DFT results

Within Boltzmann equation in r2SCAN, orthorhombic ScSbO$_4$ [Pnc2, orthorhombic] is found to have a share of the lattice thermal conductivity that is tunnelling between modes at 300 K by the Boltzmann equation in r2SCAN of 1.66 %, a ratio of the best direction's lattice thermal conductivity to the worst's at 300 K by the Boltzmann equation in r2SCAN of 1.14, a lattice thermal conductivity in its worst direction at 300 K by the Boltzmann equation in r2SCAN of 16.90 W/(m K), a mean width of the phonons, as a share of their frequency, at 300 K by the Boltzmann equation in r2SCAN of 0.95 % and a mean lattice thermal conductivity at 300 K by the Boltzmann equation in r2SCAN of 18.07 W/(m K).
hexagonal Be$_4$B$_6$O$_{12}$S [P6$_3$mc, hexagonal] was studied in Boltzmann equation in r2SCAN, where its share of the lattice thermal conductivity that is tunnelling between modes at 300 K by the Boltzmann equation in r2SCAN equals 4.06 %, its ratio of the best direction's lattice thermal conductivity to the worst's at 300 K by the Boltzmann equation in r2SCAN equals 2.70, its lattice thermal conductivity in its worst direction at 300 K by the Boltzmann equation in r2SCAN equals 16.96 W/(m K), its mean width of the phonons, as a share of their frequency, at 300 K by the Boltzmann equation in r2SCAN equals 0.77 % and its mean lattice thermal conductivity in r2SCAN at 300 K equals 26.6 W/(m K).
orthorhombic GaAlO$_3$ [Pna2$_1$, orthorhombic] was studied in Boltzmann equation in r2SCAN, where its share of the lattice thermal conductivity that is tunnelling between modes at 300 K by the Boltzmann equation in r2SCAN equals 17.34 %, its ratio of the best direction's lattice thermal conductivity to the worst's at 300 K by the Boltzmann equation in r2SCAN equals 1.23, its lattice thermal conductivity in its worst direction at 300 K by the Boltzmann equation in r2SCAN equals 3.95 W/(m K), its mean width of the phonons, as a share of their frequency, at 300 K by the Boltzmann equation in r2SCAN equals 1.73 % and its mean lattice thermal conductivity in r2SCAN at 300 K equals 4.29 W/(m K).
Within Boltzmann equation in r2SCAN+rVV10, monoclinic CuAu$_3$Ga$_3$AlTe$_8$ [P2, monoclinic] is found to have a share of the lattice thermal conductivity that is tunnelling between modes at 300 K by the Boltzmann equation in r2SCAN of 16.57 %, a ratio of the best direction's lattice thermal conductivity to the worst's at 300 K by the Boltzmann equation in r2SCAN of 3.74, a lattice thermal conductivity in its worst direction at 300 K by the Boltzmann equation in r2SCAN of 0.25 W/(m K), a mean width of the phonons, as a share of their frequency, at 300 K by the Boltzmann equation in r2SCAN of 7.47 % and a mean lattice thermal conductivity at 300 K by the Boltzmann equation in r2SCAN of 0.63 W/(m K).
Within Boltzmann equation in r2SCAN, monoclinic CdZnSbAs [P2$_1$/c, monoclinic] is found to have a share of the lattice thermal conductivity that is tunnelling between modes at 300 K by the Boltzmann equation in r2SCAN of 11.08 % and a mean width of the phonons, as a share of their frequency, at 300 K by the Boltzmann equation in r2SCAN of 4.50 %.
cubic Zn$_4$TeSe$_3$ [P$\bar{4}$3m, cubic] was studied in Boltzmann equation in r2SCAN+rVV10, where its share of the lattice thermal conductivity that is tunnelling between modes at 300 K by the Boltzmann equation in r2SCAN equals 2.00 %, its ratio of the best direction's lattice thermal conductivity to the worst's at 300 K by the Boltzmann equation in r2SCAN equals 1.00, its lattice thermal conductivity in its worst direction at 300 K by the Boltzmann equation in r2SCAN equals 13.91 W/(m K), its mean width of the phonons, as a share of their frequency, at 300 K by the Boltzmann equation in r2SCAN equals 1.10 % and its mean lattice thermal conductivity in r2SCAN with dispersion forces at 300 K equals 13.9 W/(m K).
monoclinic iridium diphosphide [P2$_1$/c, monoclinic] was studied in Boltzmann equation in r2SCAN, where its share of the lattice thermal conductivity that is tunnelling between modes at 300 K by the Boltzmann equation in r2SCAN equals 0.17 %, its ratio of the best direction's lattice thermal conductivity to the worst's at 300 K by the Boltzmann equation in r2SCAN equals 1.13, its lattice thermal conductivity in its worst direction at 300 K by the Boltzmann equation in r2SCAN equals 49.56 W/(m K), its mean width of the phonons, as a share of their frequency, at 300 K by the Boltzmann equation in r2SCAN equals 0.32 % and its mean lattice thermal conductivity in r2SCAN at 300 K equals 53.5 W/(m K).
Within Boltzmann equation in r2SCAN, beta-beryllia is found to have a share of the lattice thermal conductivity that is tunnelling between modes at 300 K by the Boltzmann equation in r2SCAN of 0.16 %, a ratio of the best direction's lattice thermal conductivity to the worst's at 300 K by the Boltzmann equation in r2SCAN of 1.84, a lattice thermal conductivity in its worst direction at 300 K by the Boltzmann equation in r2SCAN of 160.80 W/(m K), a mean width of the phonons, as a share of their frequency, in r2SCAN at 300 K of 0.3 % and a mean lattice thermal conductivity in r2SCAN at 300 K of 206.08 W/(m K). In the lab, BeO (P63mc) shows a thermal conductivity of 370 W/(m K) (300 K).